Computed values

Formula, Symmetry, System, Theory, Calculated band gap [eV], observed
chalcopyrite MgN2Si, I-42d, under uniaxial strain of +0.8% in the [001] direction, HSE, 4.7, "unstrained MgN2Si (wurtzite-type superstructure, orthorhombic, Pna21): band gap 5.6 eV (powder, X-ray absorption and emission spectroscopy)"
MoAs2, C2/m, +3.6% shear strain between [001] and [010], GGA-PBEsol, 0.0, "unstrained MoAs2 (C2/m): band gap 0 eV (a metal, no gap)"
LiBeAs, P4/nmm, +2.25% biaxial strain in the (110) plane, GW (G0W0@PBE), 1.8, -
LiCrS2, P-3m1, -, GGA-PBEsol, 0.5, -